At the vdW-DF-C09 level, trigonal AsSeCl in P3m1, No. 156 (remark: without LO-TO splitting) shows an ω<sub>max</sub>(Γ) of 281 cm⁻¹.
At the DFT-PBEsol level, 2H-Si ((10-10) in-plane biaxial strain of -3%) shows a cell volume per atom of 19 Å³ per atom. In the lab, unstrained Si (Fd-3m) shows a volume of 20.02 Å³/atom (diffraction).
According to PET-OMat-S (machine-learned potential), tetragonal NbRu<sub>3</sub> in I4/mmm, No. 139 has a cell volume per atom of 15 Å³ per atom.
At the DFT-HSE06 level, MoSi2-type Ti<sub>2</sub>Pd ((110) in-plane biaxial strain of +0.75%) shows a N(E) within ~0.2 eV of E<sub>F</sub> of 0.478 states/eV per atom, an avg. Fermi velocity v<sub>F</sub> of 5.572 10⁵ m/s, a strain energy of 1.483 meV/atom and a mean in-plane stress σ<sub>∥</sub> (positive = tensile) of 1.888 GPa.
According to DFT-PBEsol, rhombohedral HfNF in R-3m, No. 166 has a cell volume per atom of 11 Å³ per atom.
According to DFT-PBEsol, B2PAs in I-42d has a calculated energy band gap of 1.1 eV.
At the DFT-PBEsol level, hexagonal Al<sub>5</sub>C<sub>3</sub>N in P6<sub>3</sub>mc, No. 186 ((10-10) in-plane biaxial strain of +1.5%) (remark: without LO-TO splitting) shows an ω<sub>max</sub>(Γ) of 831 cm⁻¹. In experiments on unstrained Al5C3N (P63mc), the highest zone-centre phonon is 855 cm⁻¹ (powder, Raman backscattering).
According to DFT-PBEsol, trigonal CaZn<sub>2</sub>P<sub>2</sub> in P-3m1, No. 164 ((0001) in-plane biaxial strain of +1.5%) has a strain energy of 4.293 meV/atom and a mean in-plane stress σ<sub>∥</sub> (positive = tensile) of 2.550 GPa.
At the optB88-vdW level, LaRuC2 in Cmcm shows a N(E) within ~0.2 eV of E<sub>F</sub> of 0.563 states/eV per atom.
At the DFT-r2SCAN level, hexagonal Y<sub>2</sub>Ni<sub>2</sub>Te in P-6m2, No. 187 ((0001) in-plane biaxial strain of +2%) shows a lowest zone-center optical phonon frequency (negative if imaginary) of 78.22 cm⁻¹.
According to DFT-HSE06, orthorhombic LaZnGa in Ima2, No. 46 (constrained to the LaZnAl lattice) has a calculated energy band gap of 0.0 eV.
According to PET-OMat-S (machine-learned potential), orthorhombic Hf<sub>2</sub>N<sub>2</sub>S in Immm, No. 71 (ε_[010] = -3.6%, uniaxial) has a strain energy of 13.85 meV/atom and an applied uniaxial stress (σ > 0 for tension) of -7.293 GPa.
According to DFT-PBEsol, Ta4Mn in I4/m has a lowest zone-center optical phonon frequency (negative if imaginary) of 120.8 cm⁻¹.
According to DFT-r2SCAN, monoclinic Ga<sub>2</sub>Al<sub>2</sub>As<sub>2</sub>PSb in P2, No. 3 has an effective mass of electrons of 0.14 m_0.
At the DFT-PBEsol level, monoclinic In<sub>2</sub>AlGaTeSe<sub>3</sub> in Cm, No. 8 shows a formation energy from the elements of -0.5 eV atom⁻¹.
According to DFT-r2SCAN, tetragonal Cu<sub>2</sub>CdTiS<sub>4</sub> in I-42m, No. 121 (ε_[100] = -1.5%, uniaxial) has a cell volume per atom of 20 Å³ per atom.
At the B1WC level, rhombohedral In<sub>4</sub>AlAs<sub>4</sub>Sb in R3m, No. 160 shows a calculated smallest direct gap of 0.393 eV.
According to DFT-PBEsol, hexagonal NbPdGa in P-6m2, No. 187 has a lowest zone-center optical phonon frequency (negative if imaginary) of 86.50 cm⁻¹, a basal-plane resistivity due to electron-phonon scattering at 300 K of 80.23 μΩ·cm, a 300 K lattice-scattering resistivity along c of 40.93 μΩ·cm, an electron-phonon coupling strength λ of 0.498 and a mean free path of electrons at 300 K of 2.912 nm.
At the HISS level, hcp Ni in P63/mmc shows a magnetization M of 1.0 μB/atom. Experimentally, Ni (fcc, Fm-3m) has a saturation moment per atom of 0.6 μB.
At the DFT (LDA) level, monoclinic MgCuInS<sub>3</sub> in Cm, No. 8 shows an effective mass of electrons of 0.10 m_0.
According to HSE12s, monoclinic NiPSe<sub>3</sub> in C2/m, No. 12 ((001) in-plane biaxial strain of +3.6%) (remark: not the ground state) has a magnetization M of 0.4 μB/atom.
According to DFT (LDA), tetragonal RhPt<sub>4</sub>Au<sub>4</sub> in I4/mmm, No. 139 (remark: doubtful: it includes the strain energy of another functional's geometry) has a formation energy from the elements of 0.1 eV atom⁻¹.
According to rVV10, trigonal SnZr<sub>3</sub>SSe<sub>7</sub> in P3m1, No. 156 has an effective mass of electrons of 0.49 m_0.
At the DFT-HSE06 level, cubic Mn<sub>2</sub>CoSi in F-43m, No. 216 (constrained to the Mn<sub>2</sub>RuSi lattice) shows a magnetization M of 2.3 μB/atom.
According to AM05, triclinic CaHfSe<sub>3</sub> in P-1, No. 2 (remark: doubtful: it includes the strain energy of another functional's geometry) has a formation energy from the elements of -1.5 eV atom⁻¹.
According to DFT-HSE06, tetragonal RuO<sub>2</sub> in P4<sub>2</sub>/mnm, No. 136 ((110) in-plane biaxial strain of +1.5%) has a N(E) within ~0.2 eV of E<sub>F</sub> of 0.180 states/eV per atom, a strain energy of 10.17 meV/atom and a mean in-plane stress σ<sub>∥</sub> (positive = tensile) of 10.34 GPa.
According to DSH, O1-NiO<sub>2</sub> in P-3m1, No. 164 (+2.4% [1-100]/[0001] shear strain) has a calculated smallest direct gap of 3.453 eV.
At the r2SCAN+D3(BJ)-ATM level, ScAgF4 in P4/mmm shows a cell volume per atom of 13 Å³ per atom.
At the DFT (LDA) level, triclinic ZnCdAl<sub>2</sub>I<sub>8</sub> in P1, No. 1 (remark: doubtful) shows a hole effective mass m<sub>h</sub>* harmonically averaged over directions of 1.747 m_0.
At the r2SCAN+rVV10 level, SrRh3Zn2 in P6/mmm shows a N(E) within ~0.2 eV of E<sub>F</sub> of 0.988 states/eV per atom.
At the B3LYP level, K4PtP2S8 in P-1 (remark: without LO-TO splitting) shows an ω<sub>max</sub>(Γ) of 577 cm⁻¹.
According to DFT-r2SCAN, PdAg in Pm-3m has a mass density of 10.99 g/cc, an average distance from each atom to its closest neighbor of 2.760 Å, a cell parameter a of 3.188 Å and an average Ag-site bond length (8 nearest neighbors) of 2.760 Å.